Computed values

* B1 zirconium nitride, at 10 GPa: PBEsol density of states within about 0.2 eV of the Fermi energy 0.322 states/eV per atom, average electron speed at the Fermi level 10.43 10⁵ m/s
* PtAgCuIn intermetallic (Pmmm), lattice parameters set to PtAgCuAl values: PBE density of states within about 0.2 eV of the Fermi energy 0.347 states/eV per atom, average electron speed at the Fermi level 7.782 10⁵ m/s
* TiWN (Cm), -0.75% biaxial strain in the (001) plane: r²SCAN density of states within about 0.2 eV of the Fermi energy 0.333 states/eV per atom, E_strain 2.051 meV/atom, mean in-plane stress σ_∥ (positive = tensile) -3.675 GPa
* HfZrBr₃Cl₃ (P31m), at 1 GPa: PBE+D3(BJ) (remark: doubtful: the average over energy may be far from the value at the Fermi level itself, and can even change the other way) density of states within about 0.2 eV of the Fermi energy 0.304 states/eV per atom
* cobalt platinum nickel silicide Co₂PtNiSi₄ (Pm), at 3 GPa: PBE density of states within about 0.2 eV of the Fermi energy 0.311 states/eV per atom
* hafnium tungsten carbide Hf₄WC₅ (R3̄m): PBEsol density of states within about 0.2 eV of the Fermi energy 0.201 states/eV per atom
* ScBN₂ (Pmm2), lattice parameters set to AlBN₂ values: LDA density of states within about 0.2 eV of the Fermi energy 0.184 states/eV per atom
* Mo3Nb2VS12, sheet: PBEsol density of states within about 0.2 eV of the Fermi energy 0.485 states/eV per atom
* rhombohedral trinickel diselenide, (0001) biaxial strain, ε = -1.5%: PBEsol density of states within about 0.2 eV of the Fermi energy 0.395 states/eV per atom, E_strain 6.091 meV/atom, mean in-plane stress σ_∥ (positive = tensile) -4.446 GPa
* platinum nickel silicide PtNiSi (F4̄3m), (110) biaxial strain, ε = -1.5%: PBEsol density of states within about 0.2 eV of the Fermi energy 0.488 states/eV per atom, average electron speed at the Fermi level 5.747 10⁵ m/s, mean in-plane stress σ_∥ (positive = tensile) -3.920 GPa
* Hf₂Ti₃CN₄ (R3m), +0.75% shear, axes [0001] and [11̄00]: PBE density of states within about 0.2 eV of the Fermi energy 0.354 states/eV per atom, E_strain 0.357 meV/atom, shear component of the stress tensor 1.438 GPa
* GaVS4 (Cmmm), at 7.5 GPa: PBEsol density of states within about 0.2 eV of the Fermi energy 0.402 states/eV per atom
* SbVO₄ (Cmmm): revPBE density of states within about 0.2 eV of the Fermi energy 0.452 states/eV per atom, spin polarization near E_F 82.15 %, largest on-site spin moment 1.682 Bohr magnetons
* Nb₃CN₂ (P6̄m2), (0001) biaxial strain, ε = -3%: PBE density of states within about 0.2 eV of the Fermi energy 0.385 states/eV per atom, E_strain 46.36 meV/atom, mean in-plane stress σ_∥ (positive = tensile) -23.25 GPa
* Ti₃Al₅ intermetallic (Pmmm), (001) biaxial strain, ε = +3%: PBEsol density of states within about 0.2 eV of the Fermi energy 0.614 states/eV per atom
* osmium (Os) (P6₃/mmc): SCAN density of states within about 0.2 eV of the Fermi energy 0.521 states/eV per atom, average electron speed at the Fermi level 8.697 10⁵ m/s
* manganese platinum nickel antimonide Mn₃PtNi₂Sb₃ (P3m1), (0001) biaxial strain, ε = -1%: PBEsol density of states within about 0.2 eV of the Fermi energy 0.241 states/eV per atom, spin polarization near E_F 91.39 %, largest on-site spin moment 3.603 Bohr magnetons, E_strain 2.008 meV/atom, mean in-plane stress σ_∥ (positive = tensile) -1.858 GPa
* W3GeSi5 (Fmm2), -1% uniaxial strain along [001]: LAK (remark: doubtful) density of states within about 0.2 eV of the Fermi energy 0.065 states/eV per atom
* tantalum niobium carbide Ta₂NbC₃ (P6̄m2): r²SCAN+rVV10 density of states within about 0.2 eV of the Fermi energy 0.797 states/eV per atom
* Hf₂TiCN₂ (P3̄m1), lattice parameters set to Hf₂ZrCN₂ values: r²SCAN density of states within about 0.2 eV of the Fermi energy 0.363 states/eV per atom
* hafnium niobium carbide HfNbC₂ (P4/mmm): PBEsol density of states within about 0.2 eV of the Fermi energy 0.305 states/eV per atom, average electron speed at the Fermi level 6.962 10⁵ m/s
* niobium zirconium nitride NbZrN₂ (P3m1), +2.25% shear, axes [0001] and [11̄00]: r²SCAN+rVV10 density of states within about 0.2 eV of the Fermi energy 0.654 states/eV per atom, average electron speed at the Fermi level 3.048 10⁵ m/s
* TaW intermetallic (P2/m), -0.5% uniaxial deformation along [100]: r²SCAN density of states within about 0.2 eV of the Fermi energy 0.731 states/eV per atom, E_strain 0.273 meV/atom, stress along the uniaxial loading direction (positive for tension) -0.977 GPa
* PtGe2 (Pnnm), +2% biaxial strain in the (001) plane: r²SCAN density of states within about 0.2 eV of the Fermi energy 0.357 states/eV per atom, E_strain 10.11 meV/atom, mean in-plane stress σ_∥ (positive = tensile) 4.716 GPa
* Hf3W3Ga2 (R32): PBE density of states within about 0.2 eV of the Fermi energy 1.050 states/eV per atom
* K2Au3 (Immm), +2.4% biaxial strain in the (001) plane: r²SCAN density of states within about 0.2 eV of the Fermi energy 0.197 states/eV per atom, E_strain 11.30 meV/atom, mean in-plane stress σ_∥ (positive = tensile) 2.584 GPa
* CsCl-type ruthenium monosilicide (Pm3̄m), (001) biaxial strain, ε = +2%: optB88-vdW density of states within about 0.2 eV of the Fermi energy 0.156 states/eV per atom, average electron speed at the Fermi level 8.194 10⁵ m/s, E_strain 16.49 meV/atom, mean in-plane stress σ_∥ (positive = tensile) 9.838 GPa
* rutile-type chromium dioxide: r²SCAN (remark: not the ground state) density of states within about 0.2 eV of the Fermi energy 0.409 states/eV per atom, largest on-site spin moment 2.027 Bohr magnetons
* ordered WGe₀.₅Si₁.₅ (Cm), +1% uniaxial deformation along [001]: r²SCAN density of states within about 0.2 eV of the Fermi energy 0.086 states/eV per atom, E_strain 1.603 meV/atom, stress along the uniaxial loading direction (positive for tension) 3.739 GPa
* PtNi intermetallic (R3̄m), lattice parameters set to PtCu values: WC density of states within about 0.2 eV of the Fermi energy 1.512 states/eV per atom, average electron speed at the Fermi level 3.281 10⁵ m/s, spin polarization near E_F -68.27 %, largest on-site spin moment 0.820 Bohr magnetons; vs experiment: unstrained Ni0.5Pt0.5 (alloy, Fm-3m): ordered moment = 0.28 μB (for Ni, magnetic diffuse neutron scattering)
* WMo₂ intermetallic (P3̄m1): PBE density of states within about 0.2 eV of the Fermi energy 0.564 states/eV per atom
* Bi2SbS3 (P-3m1), on the lattice of Bi2SbSe3: revTPSS density of states within about 0.2 eV of the Fermi energy 0.605 states/eV per atom